Simulation summary

At the HSE06+D3(BJ) level, C2H8ClN5O [P-1] shows a volume per atom of 10 Å3/atom. Measurements on C2H8ClN5O (P-1) find a volume of 9.67 Å³/atom (120 K, diffraction). According to PET-OMAD-S (machine-learned potential), Ti$_{3}$MoC$_{4}$ [#139] has a volume per atom of 10 Å3/atom. At the PBEsol level, Au3CoIn2 [P3m1] shows a volume per atom of 18 Å3/atom. According to PBEsol, ZrO$_{2}$ [#29] (+1.5% biaxial strain in the (010) plane) has a volume per atom of 11 Å3/atom. Experiment gives unstrained ZrO2 (Pca21) a volume of 11.28 Å³/atom (diffraction). According to r2SCAN, Ca$_{2}$CdSeO$_{6}$ [#225] has a volume per atom of 12 Å3/atom. According to PBEsol, RhPd [#141] (+1% uniaxial strain along [001]) has a volume per atom of 14 Å3/atom. At the LDA level, Sr$_{2}$PdPt$_{5}$Al$_{4}$ [#65] shows a volume per atom of 18 Å3/atom. According to PBEsol, Cu$_{2}$TiSeTe$_{2}$ [#36] (-0.5% uniaxial strain along [010]) has a volume per atom of 20 Å3/atom. According to r2SCAN, AlB$_{4}$NAs$_{4}$ [#160] (at 5 GPa) has a volume per atom of 13 Å3/atom. At the LDA level, C$_{6}$Br$_{8}$O$_{4}$ [#2] (at 3 GPa) shows a volume per atom of 16 Å3/atom. At the r2SCAN level, wurtzite BeO shows a volume per atom of 7 Å3/atom. Measurements on it find a volume of 6.90 Å³/atom (diffraction). At the vdW-DF2 level, C$_{6}$H$_{2}$B$_{2}$Cl$_{2}$O$_{4}$ [#2] (at 6 GPa) shows a volume per atom of 11 Å3/atom. In experiments on C6H2B2Cl2O4 (P-1) at ambient pressure, the volume is 13.04 Å³/atom (100 K, diffraction). According to PBEsol, BaCoSn$_{3}$ [#107] has a volume per atom of 25 Å3/atom. At the PBEsol level, TiNb$_{3}$Co$_{7}$Cu [#160] shows a volume per atom of 12 Å3/atom. According to r2SCAN+D3(BJ), OsHBr$_{2}$Cl$_{4}$ [#12] (-1% biaxial strain in the (100) plane) has a volume per atom of 24 Å3/atom. At the r2SCAN level, Ca$_{2}$N$_{2}$Br [#15] (+0.5% biaxial strain in the (010) plane) shows a volume per atom of 18 Å3/atom.